Computed values

r2SCAN shifted to the HSE06 gap run on K2PtF6 in P-3m1, No. 164 finished: refractive index at long wavelengths = 1.59, electronic permittivity = 2.51, refractive index at 589 nm = 1.60, birefringence at long wavelengths = 0.039, birefringence at 589 nm = 0.041, Abbe number = 54 [experiment: refractive index 1.5 (powder, at 589 nm, along c, grain immersion in white light)]
r2SCAN+rVV10 run on PdUSe4 in P2/m finished: states at Fermi level with spin-orbit coupling = 0.45 per eV per atom
DFT (r2SCAN) run on AgPO3 in P21/c finished: energy above hull = 14 meV/atom, cohesive energy = 4.65 eV/atom, density = 4.69 g/cm³
DFT (r2SCAN) run on cubic UNi2Sn finished: electrons per atom (filled shells, Sn 5s) = 1.2, band centre from the Fermi level (filled shells, Sn 5s) = -8.05 eV, electrons per atom (filled shells, Sn 5p) = 2.7, band centre from the Fermi level (filled shells, Sn 5p) = -3.22 eV